DFT results

Task: estimate the revPBE0 result for C4H10N2O2 [Pnma] (+1.6% biaxial strain parallel to (100)).
Answer: calculated VBM–CBM gap 6.94 eV

Task: estimate the DD-PBE0 result for ordered Cd0.75Hg0.25S [Amm2] (+1.5% (010) biaxial strain, out-of-plane dimension fixed).
Answer: calculated direct band gap 1.521 eV and 50th-percentile optical transition energy 5.984 eV

Q: What does HSE06 hybrid DFT give for GaB4AsSb4 [Cm] (-1.2% biaxial strain in the (001) plane)?
A: The calculated direct band gap is 0.701 eV.

Q: What does DD-PBE0 give for C4Cl3CoO4Si [R3] (-0.75% strain applied along the [11-20] axis)?
A: The calculated direct band gap is 7.450 eV.

Q: What does SevenNet-0 (machine-learned potential) give for SnAg3 [P63/mmc]?
A: The E_form is -0.03 eV per atom.
Measurements on SnAg3 (Pmmn) find a formation enthalpy of -18.76 kJ/mol (298.15 K, solid-state EMF at 327-427 K).

Task: estimate the MACE-MPA-0 (machine-learned potential) result for AuCuS [Cmcm].
Answer: volume per atom 19.2 Å3/atom

Q: What does r2SCAN meta-GGA give for Ga3InP2Sb2 [Cmm2] (fixed InAl3P2Sb2 cell)?
A: The incompressibility is 61 GPa.

Q: What does DFT (PBEsol) give for Zn2PdAgTi8 [I4/mmm] (-1% strain applied along the [001] axis)?
A: The volume per atom is 15.9 Å3/atom.

Task: estimate the HSE06+BSE result for YOBr (yttrium oxybromide) [P4/nmm] (fixed SbOBr cell).
Answer: EB of the lowest-lying direct exciton 0.524 eV and n(589 nm) with excitonic effects 2.071

Q: What does PBEsol+DMFT give for TaMo2WO8 [P2/m]?
A: The largest lasting magnetic moment of any d shell in the paramagnetic regime is 0.579 Bohr magnetons, the highest instantaneous on-site magnetic moment of the d electrons is 1.772 Bohr magnetons and the QP mass enhancement is 1.496.

Q: What does r2SCAN meta-GGA give for ZnBa2SeO6 [Fm-3m] (+2.4% strain applied along the [001] axis) (remark: doubtful: the gap is so narrow that the bands may be crossed or inverted)?
A: The calculated VBM–CBM gap is 0.03 eV.

Q: What does HSE06 hybrid DFT give for Ba2KO6I [R-3] (-0.8% strain applied along the [11-20] axis) (remark: doubtful: the cells may differ in a second way, such as a distortion that only some of them made, so their differences needn't come from the stated change)?
A: The calculated VBM–CBM gap is 4.82 eV.

Task: estimate the DFT (PBEsol) result for InTi3O [Cmcm].
Answer: E_form -1.26 eV per atom

Task: estimate the rVV10 result for C7H9NO2S [P1] (+1.5% biaxial strain parallel to (100)) (remark: doubtful: the cell isn't fully relaxed).
Answer: volume per atom 9.7 Å3/atom
As measured, unstrained C7H9NO2S (P1) has a volume of 10.14 Å³/atom (295 K, diffraction).

Q: What does PET-MAD-S 1.6+D3(BJ) (machine-learned potential) give for C38H22 [P21/c] (at 1 gigapascals)?
A: The lowest Γ-point phonon frequency excluding acoustic modes (imaginary reported as negative) is 36.06 1/cm.

Q: What does r2SCAN+rVV10 give for PbBi2Te2Se2 [P2/m] (+3% uniaxial strain along [100])?
A: The directionally averaged hole effective mass (harmonic mean) is 0.263 m₀, the E_strained − E_unstrained is 4.471 meV/atom and the uniaxial stress σ (positive in tension) is 1.537 GPa.

Task: estimate the DFT (PBEsol) result for LuAlO3 [R3m] (on the lattice of BiAlO3).
Answer: directionally averaged hole effective mass (harmonic mean) 1.027 m₀ and 50th-percentile optical transition energy 8.430 eV

Task: estimate the rev-vdW-DF2 result for RhRuZrMg [P-43m] (remark: doubtful: it includes the strain energy of another functional's geometry).
Answer: E_form -0.52 eV per atom

Task: estimate the DFT (PBEsol) result for Au2B2S2TeSe [C2].
Answer: volume per atom 18.3 Å3/atom

Task: estimate the GFN1-xTB (tight binding) result for Ge5C [Fmmm].
Answer: D(E) averaged from about 0.4 eV below to about 0.4 eV above EF 0.262 states/eV per atom

Task: estimate the HSE12 result for ordered In0.8Ga0.2N [I-4m2].
Answer: calculated VBM–CBM gap 1.11 eV
Experimentally, In0.8Ga0.2N (alloy, P63mc) has a band gap of 0.98 eV (film, 10 K, photoluminescence).

Task: estimate the MS-PBEl result for SrPd5 [F-43m].
Answer: volume per atom 17.9 Å3/atom
In the lab, SrPd5 (P6/mmm) shows a volume of 18.66 Å³/atom (diffraction).

Q: What does DFT (PBEsol) give for AuCaAs [P-6m2] (-2.4% strain applied along the [1-100] axis)?
A: The D(E) averaged from about 0.2 eV below to about 0.2 eV above EF is 0.294 states/eV per atom, the avg. Fermi velocity vF is 4.628 10⁵ m/s, the E_strained − E_unstrained is 4.158 meV/atom and the uniaxial stress σ (positive in tension) is -2.632 GPa.

Q: What does r2SCAN meta-GGA give for PdBa2S [R-3m]?
A: The volume per atom is 33.8 Å3/atom.